{"compound": "thorium monotelluride", "space_group": "Fm3̄m", "method": "r²SCAN", "cell volume per atom [Å^3/atom]": 31.6, "expt.": "ThTe (Pm-3m): volume 28.02 Å³/atom (diffraction)"}
{"compound": "In₂SeS₂", "space_group": "Cm", "method": "r²SCAN", "cell volume per atom [Å^3/atom]": 25.4}
{"compound": "V₇YS₁₄", "space_group": "P3̄", "method": "r²SCAN", "cell volume per atom [Å^3/atom]": 19.9}
{"compound": "WZrC₂", "space_group": "R3̄m", "method": "r²SCAN", "cell volume per atom [Å^3/atom]": 11.5}
{"compound": "W₃Mg₂N₅", "space_group": "P6̄m2", "method": "r²SCAN", "cell volume per atom [Å^3/atom]": 9.8}
{"compound": "Ba2IrTaO6", "space_group": "Fm-3m", "method": "GGA-PBEsol", "cell volume per atom [Å^3/atom]": 13.1}
{"compound": "MgGa2GeP4", "space_group": "Pmn21", "method": "r²SCAN", "cell volume per atom [Å^3/atom]": 21.2}
{"compound": "BiPbRbTeO₆", "space_group": "Pmn2₁", "method": "r²SCAN", "cell volume per atom [Å^3/atom]": 15.4}
{"compound": "titanium tritelluride", "space_group": "P2₁/m", "method": "r2SCAN+D4", "cell volume per atom [Å^3/atom]": 27.5}
{"compound": "Cu₅NaAs₂S₈", "space_group": "Pm", "method": "r²SCAN", "cell volume per atom [Å^3/atom]": 19.1}
{"compound": "Bi₂Gd₃O₈", "space_group": "Cm", "method": "r²SCAN", "cell volume per atom [Å^3/atom]": 15.6}
{"compound": "Ba10CuB5N12", "space_group": "Imma", "method": "r2SCAN+rVV10", "cell volume per atom [Å^3/atom]": 19.7}
{"compound": "Ac₂YBaSbTe₃", "space_group": "P4/mmm", "method": "r2SCAN+rVV10", "cell volume per atom [Å^3/atom]": 36.6}
{"compound": "Mo₉CoNa₅Cs₁₅O₄₀", "space_group": "P1", "method": "r2SCAN+U", "cell volume per atom [Å^3/atom]": 20.4}
{"compound": "Sb₂SiO₅", "space_group": "P2₁", "method": "r²SCAN", "cell volume per atom [Å^3/atom]": 18.2}
{"compound": "TiIr2Zn", "space_group": "Fm-3m", "method": "r²SCAN", "cell volume per atom [Å^3/atom]": 14.1}
{"compound": "FeNi3", "space_group": "I4/mmm", "method": "r²SCAN", "cell volume per atom [Å^3/atom]": 10.8, "expt.": "FeNi3 (Pm-3m): volume 11.14 Å³/atom (diffraction)"}
{"compound": "Na₂KGe₃S₆", "space_group": "P1̄", "method": "HSE", "cell volume per atom [Å^3/atom]": 26.9}
{"compound": "VTi₃C₃N", "space_group": "R3m", "method": "r²SCAN", "cell volume per atom [Å^3/atom]": 9.6}
{"compound": "Mn3TiN4", "space_group": "I4/mmm", "method": "r²SCAN", "cell volume per atom [Å^3/atom]": 9.4}
{"compound": "Hg₂Pd₆Ta₃", "space_group": "Immm", "method": "r2SCAN+rVV10", "cell volume per atom [Å^3/atom]": 16.4}
{"compound": "cadmium orthovanadate", "space_group": "P4₃32", "method": "r2SCAN+U", "cell volume per atom [Å^3/atom]": 13.3}
{"compound": "RhTi23O48", "space_group": "Cm", "method": "r2SCAN+U", "cell volume per atom [Å^3/atom]": 12.0}
{"compound": "Sr3LaSc8O16", "space_group": "Pm", "method": "r²SCAN", "cell volume per atom [Å^3/atom]": 12.5}